First-principles data

Compound, Symmetry, System, Functional, Result, experimental value
HfSi2, P6/mmm, -, r²SCAN, mass density 8.059 g/cm^3; average nearest-neighbor distance 2.510 angstrom; cell length a 4.016 angstrom; c-axis lattice parameter 3.461 angstrom; shortest interatomic distance involving Hf 2.893 angstrom, HfSi2 (Cmcm): density 7.98 g/cm³
AlB2-type TiB2, -, -, r²SCAN, mass density 4.504 g/cm^3; average nearest-neighbor distance 1.958 angstrom; cell length a 3.027 angstrom; c-axis lattice parameter 3.228 angstrom; mean distance between the titanium site and the 12 closest atoms 2.379 angstrom, "density 4.52 g/cm³ (hexagonal, theoretical density), a = 3.03, c = 3.23 Å"
YZnNi4, Cmmm, -, GGA-PBEsol, mass density 7.962 g/cm^3; average nearest-neighbor distance 2.467 angstrom; cell length a 4.850 angstrom; b 8.448 angstrom; c-axis lattice parameter 3.961 angstrom; mean distance between the zinc site and the 8 closest atoms 2.455 angstrom, -
zinc blende HgTe, -, -, r²SCAN, mass density 7.660 g/cm^3; average nearest-neighbor distance 2.848 angstrom; cell length a 6.578 angstrom; mean distance between the tellurium site and the 4 closest atoms 2.848 angstrom, "density 8.0855 g/cm³ (sphalerite, 298 K, X-ray density), a = 6.46 Å (sphalerite, 298 K)"
Mo3PbC2Ge2, Cmm2, -, r²SCAN, mass density 7.411 g/cm^3; average nearest-neighbor distance 2.213 angstrom; cell length a 5.971 angstrom; b 8.660 angstrom; c-axis lattice parameter 5.758 angstrom; mean distance between the molybdenum site and the 2 closest atoms 1.967 angstrom, -
Al2LuLaO6, R32, -, GGA-PBE, mass density 7.182 g/cm^3; average nearest-neighbor distance 1.996 angstrom; cell length a 5.350 angstrom; c-axis lattice parameter 12.98 angstrom, -
GeSnO2, Pma2, -, rev-vdW-DF2, mass density 5.552 g/cm^3; average nearest-neighbor distance 1.994 angstrom; cell length a 4.464 angstrom; b 5.302 angstrom; c-axis lattice parameter 5.644 angstrom; mean distance between the germanium site and the 4 closest atoms 2.133 angstrom, -
1T-PtTe2, -, -, PBE+D3(BJ), mass density 10.35 g/cm^3; average nearest-neighbor distance 2.705 angstrom; cell length a 4.052 angstrom; c-axis lattice parameter 5.081 angstrom; mean distance between the platinum site and the 6 closest atoms 2.705 angstrom, "density 10.16 g/cm³ (moncheite), a = 4.025, c = 5.224 Å (trigonal 1T (CdI2 type), single crystal, X-ray diffraction)"
AlNaK2As2, Ibam, -, GGA-PBE, mass density 2.753 g/cm^3; average nearest-neighbor distance 2.891 angstrom; cell length a 6.808 angstrom; b 15.11 angstrom; c-axis lattice parameter 6.522 angstrom; mean distance between the aluminum site and the 4 closest atoms 2.558 angstrom, "density 2.85 g/cm³ (orthorhombic, X-ray density)"
Zr2NbN3, P-6, -, r²SCAN, mass density 7.020 g/cm^3; average nearest-neighbor distance 2.189 angstrom; cell length a 5.370 angstrom; c-axis lattice parameter 3.006 angstrom; average distance from the Zr site to its first coordination shell 2.226 angstrom, -
AlNbTiC, P6_3mc, -, r²SCAN, mass density 5.272 g/cm^3; average nearest-neighbor distance 2.317 angstrom, -
TaSTe, P-6m2, -, rVV10, mass density 8.014 g/cm^3; average nearest-neighbor distance 2.677 angstrom; cell length a 3.497 angstrom; c-axis lattice parameter 13.33 angstrom; mean distance between the tantalum site and the 6 closest atoms 2.677 angstrom, -
ZrTiNi4Si4, Cmmm, -, GGA-PBEsol, mass density 6.181 g/cm^3; average nearest-neighbor distance 2.358 angstrom; cell length a 5.184 angstrom; b 9.731 angstrom; c-axis lattice parameter 5.179 angstrom; mean distance between the titanium site and the 16 closest atoms 2.938 angstrom, -
scheelite-type CaSeO4, -, -, GGA-PBEsol, mass density 4.127 g/cm^3; average nearest-neighbor distance 1.787 angstrom; cell length a 5.043 angstrom; c-axis lattice parameter 11.59 angstrom; mean distance between the selenium site and the 4 closest atoms 1.660 angstrom, "density 3.93 g/cm³ (tetragonal), a = 5.048, c = 11.664 Å (synchrotron X-ray powder diffraction)"
AlNaO2, Fd-3m, -, GGA-PBEsol, mass density 2.147 g/cm^3; average nearest-neighbor distance 2.121 angstrom; cell length a 7.975 angstrom; mean distance between the sodium site and the 20 closest atoms 3.365 angstrom, "AlNaO2 (β, Pna21): density 2.74 g/cm³"
Sn2ScTaO6, P4/mmm, -, GGA-PBE, mass density 6.834 g/cm^3; average nearest-neighbor distance 2.150 angstrom; cell length a 4.065 angstrom; c-axis lattice parameter 8.223 angstrom; mean distance between the scandium site and the 6 closest atoms 2.066 angstrom, -
LiF, Fm-3m, -, LDA, mass density 2.899 g/cm^3; average nearest-neighbor distance 1.951 angstrom; cell length a 3.902 angstrom; mean distance between the lithium site and the 6 closest atoms 1.951 angstrom, "density 2650 kg/m³ (298 K), a = 4.026 Å"
orthorhombic Fe3B, -, -, r²SCAN, mass density 7.442 g/cm^3; average nearest-neighbor distance 2.102 angstrom; cell length a 5.492 angstrom; b 6.701 angstrom; c-axis lattice parameter 4.326 angstrom; mean distance between the iron site and the 2 closest atoms 2.119 angstrom, "a = 5.43, b = 6.66, c = 4.45 Å (polycrystal, X-ray and electron diffraction, on the paper's own axes); Fe3B (phase not stated): density 7.383 g/cm³ (X-ray)"
InBPAs, Pmm2, -, GGA-PBEsol, mass density 5.140 g/cm^3; average nearest-neighbor distance 2.196 angstrom; cell length a 3.584 angstrom; b 3.687 angstrom; c-axis lattice parameter 5.661 angstrom; mean distance between the boron site and the 4 closest atoms 2.112 angstrom, -
MoAs, I4_1md, -, r²SCAN, mass density 8.747 g/cm^3; average nearest-neighbor distance 2.549 angstrom; cell length a 3.343 angstrom; c-axis lattice parameter 11.61 angstrom; mean distance between the molybdenum site and the 6 closest atoms 2.555 angstrom, -
VTiC, R3m, -, GGA-PBE, mass density 5.072 g/cm^3; average nearest-neighbor distance 2.049 angstrom; cell length a 3.013 angstrom; c-axis lattice parameter 13.84 angstrom; mean distance between the vanadium site and the 3 closest atoms 2.016 angstrom, -
CuSn2SbF8, P4mm, -, rev-vdW-DF2, mass density 5.407 g/cm^3; average nearest-neighbor distance 2.196 angstrom; cell length a 4.225 angstrom; c-axis lattice parameter 9.888 angstrom; average distance from the F site to its first coordination shell 2.271 angstrom, -
InScPBr, P4mm, -, rev-vdW-DF2, mass density 4.055 g/cm^3; average nearest-neighbor distance 2.801 angstrom; cell length a 3.629 angstrom; c-axis lattice parameter 8.417 angstrom; mean distance between the bromine site and the 4 closest atoms 3.059 angstrom, -
MoH, P4_2/mmc, -, GGA-PBEsol, mass density 8.700 g/cm^3; average nearest-neighbor distance 1.819 angstrom; cell length a 2.935 angstrom; c-axis lattice parameter 4.296 angstrom; mean distance between the molybdenum site and the 4 closest atoms 1.819 angstrom, -
ScCuCo2S4, P4/mmm, -, GGA-PBE, mass density 4.711 g/cm^3; average nearest-neighbor distance 2.357 angstrom; cell length a 4.315 angstrom; c-axis lattice parameter 6.713 angstrom; mean distance between the cobalt site and the 5 closest atoms 2.245 angstrom, -
Al8LaBa, Cmmm, -, GGA-PBE, mass density 3.629 g/cm^3; average nearest-neighbor distance 2.805 angstrom; cell length a 6.359 angstrom; b 11.10 angstrom; c-axis lattice parameter 6.383 angstrom; mean distance between the lanthanum site and the 16 closest atoms 3.502 angstrom, -
Cu, Fd-3m, -, GGA-PBE, mass density 8.338 g/cm^3; average nearest-neighbor distance 2.513 angstrom; cell length a 6.722 angstrom; average distance from the Cu site to its first coordination shell 2.629 angstrom, "Cu (fc cubic, Fm-3m): density 8.96 g/cm³ (293 K)"
VHfO4, Pmn2_1, -, GGA-PBEsol, mass density 6.485 g/cm^3; average nearest-neighbor distance 1.902 angstrom; cell length a 3.899 angstrom; b 3.873 angstrom; c-axis lattice parameter 9.952 angstrom, -
Nb3Ti3C4Si2, P3m1, -, GGA-PBEsol, mass density 5.949 g/cm^3; average nearest-neighbor distance 2.229 angstrom; cell length a 3.094 angstrom; c-axis lattice parameter 17.73 angstrom; average distance from the Nb site to its first coordination shell 2.190 angstrom, -
SnHfO4, I4_1/a, -, GGA-PBEsol, mass density 8.882 g/cm^3; average nearest-neighbor distance 2.011 angstrom; cell length a 5.068 angstrom; c-axis lattice parameter 10.51 angstrom; mean distance between the tin site and the 4 closest atoms 1.989 angstrom, -
Cu2Rh, P-3m1, -, GGA-PBEsol, mass density 10.38 g/cm^3; average nearest-neighbor distance 2.536 angstrom; cell length a 2.605 angstrom; c-axis lattice parameter 6.258 angstrom; mean distance between the copper site and the 12 closest atoms 2.580 angstrom, -
NiO, Fm-3m, -2% (110) biaxial strain, GGA-PBE, mass density 6.750 g/cm^3; average nearest-neighbor distance 2.065 angstrom; shortest O nearest-neighbour distance 2.065 angstrom; first-shell O bond distance (max.) 2.110 angstrom; lattice strain perpendicular to the (110) planes 2.311 %, "unstrained NiO (bunsenite, Fm-3m): density 6.898 g/cm³"